With mBJ, we obtain for half-Heusler ZnLiP (+1% biaxial strain in the (001) plane) (remark: doubtful: the result may have an error that comes from the set-up or the analysis) an electron band mass of 0.35 m₀.
Calculations on Ba5Ge3H (I4/mcm, No. 140) with PBE (remark: doubtful) yield a DOS near E_F (about ±0.4 eV) of 0.485 states/eV per atom.
With PBE, we obtain for NbN (Fm-3m) (remark: doubtful) an average band velocity magnitude at E_F of 8.410 10⁵ m/s.
With PBEsol, we obtain for B4N3P (Pmm2, No. 25) a V/N of 7 Å³ per atom.
With PBE+D3(BJ), we obtain for a two-dimensional (2D) nanosheet of SnS2 (+3% biaxial strain in its plane) a strain energy per atom of 18.57 meV atom⁻¹ and a mean in-plane 2D stress (positive = tensile) of 2.405 N/m.
Calculations on GeSnO2 (P21/m, No. 11) with rev-vdW-DF2 yield a ρ_calc of 5.663 g/cm³, an average nearest-neighbor distance of 2.047 Å, a unit cell dimension a of 5.803 Å, a b lattice parameter of 4.028 Å, a cell length c of 5.914 Å and a β (conventional cell) of 108.7 °.
Calculations on Sn2LaKO6 (Amm2, No. 38) (+2% biaxial strain in the (010) plane) with PBE yield an average in-plane stress (tensile positive) of 4.628 GPa.
Calculations on Pt3Ir5Mo7W (Pm, No. 6) with PBEsol yield a unit cell dimension a of 6.567 Å, a b lattice parameter of 2.736 Å, a cell length c of 13.12 Å, a ρ_calc of 16.98 g/cm³, an average nearest-neighbor distance of 2.696 Å and a β (conventional cell) of 95.05 °.
Calculations on a two-dimensional (2D) nanosheet of Sb2SeTe2 (+1.2% biaxial strain in its plane) with PBEsol (remark: without LO-TO splitting) yield an ω_max(Γ) of 181 cm-1.
With r²SCAN, we obtain for CdSiNSb (P3m1, No. 156) (+1.5% uniaxial strain along [1-100]) a V/N of 21 Å³ per atom.
Calculations on a two-dimensional (2D) nanosheet of NbHfS4 with PBEsol yield a DOS near E_F (about ±0.2 eV) of 0.396 states/eV per atom.
With SCAN, we obtain for MnSe (I-4m2) (-1% biaxial strain in the (110) plane) a net magnetization of 0.0 Bohr magnetons per atom.
Calculations on wurtzite AlSb (P63mc) with PBEsol+D3(BJ) yield a V/N of 28 Å³ per atom. Experiment gives AlSb (F-43m) a volume of 28.86 Å³/atom (diffraction).
With LDA, we obtain for Pt7Ge2Si2 (P3m1, No. 156) a ρ_calc of 15.06 g/cm³, an average nearest-neighbor distance of 2.432 Å, a unit cell dimension a of 3.913 Å, a cell length c of 13.03 Å and an avg. 1NN shell distance (Pt site) of 2.868 Å.
With SevenNet-l3i5 (machine-learned potential), we obtain for zincblende CdS a bulk modulus of 53 GPa. Experimentally, CdS (wurtzite, P63mc) has a bulk modulus of 62.7 GPa.
Calculations on NbRu (P4/mmm) (at 3 GPa) with PBEsol yield a unit cell dimension a of 3.018 Å, a cell length c of 3.353 Å, a ρ_calc of 10.55 g/cm³ and an average nearest-neighbor distance of 2.714 Å. In the lab, NbRu (P4/mmm) at ambient pressure shows a = 3.053, c = 3.408 Å (diffraction).
With WC, we obtain for Ni6SbSe2 (I4mm, No. 107) a DOS near E_F (about ±0.2 eV) of 0.893 states/eV per atom.
Calculations on Nb2S2SeTe (P3m1, No. 156) with vdW-DF yield a V/N of 25 Å³ per atom.
With HSE06@PBE, we obtain for Ga2In2SSe3 (P3m1, No. 156) (-0.5% biaxial strain in the (0001) plane) a computed E_g^dir of 1.219 eV.
With PBE, we obtain for FePt3 (Pm-3m, No. 221) (on the lattice of Ni3Fe) (remark: without LO-TO splitting) an ω_max(Γ) of 361 cm-1.
Calculations on CaSr (R-3m, No. 166) with PBE (remark: doubtful: it includes the strain energy of another functional's geometry) yield a total energy with respect to the Pmma structure of 9.39 meV atom⁻¹.
With PBE, we obtain for antifluorite ReK2Br6 (remark: not the ground state) a formation energy of -1.1 eV atom⁻¹. As measured, it has a formation enthalpy of -1036 kJ/mol (solution thermochemistry).
With revPBE, we obtain for SnIn2CuO6 (P-6m2, No. 187) (remark: doubtful) a spin polarization ratio near the Fermi energy of 56.80 %.
With PBE, we obtain for GaIn5As6 (P3m1, No. 156) a ρ_calc of 5.279 g/cm³, an average nearest-neighbor distance of 2.630 Å, a unit cell dimension a of 4.316 Å, a cell length c of 21.32 Å and an average distance from the As site to its 4 nearest neighbors of 2.651 Å.
With PBE, we obtain for GaAlAs2 (P3m1) (-0.8% biaxial strain in the (0001) plane) a V/N of 24 Å³ per atom.
Calculations on GeSiO4 (C2, No. 5) (+3% biaxial strain in the (010) plane, other dimensions held) with PBE yield a computed E_g^dir of 3.518 eV.
Calculations on Ni5PdFeRe (P4/mmm, No. 123) with MACE-MPA-0 (machine-learned potential) (remark: without LO-TO splitting) yield an ω_max(Γ) of 234 cm-1.
Calculations on CsCr2P2 (I4/mmm) with PBEsol yield a formation energy of -0.4 eV atom⁻¹.
With PBE, we obtain for PbSnSTe (R3m) a V/N of 30 Å³ per atom.
With PET-OMAD-S (machine-learned potential), we obtain for MgZnO2 (R-3m) (+2% uniaxial strain along [1-100]) a V/N of 10 Å³ per atom.
With HSE06, we obtain for MnCdSe2 (Cm, No. 8) a largest single-site spin moment (m_max) of 4.432 μ_B.
Calculations on NbPb2ScO6 (Pmm2, No. 25) with r²SCAN yield a computed electronic band gap of 2.7 eV. Experiment gives NbPb2ScO6 (alloy, Pm-3m) a band gap of 3.2 eV (optical absorption edge).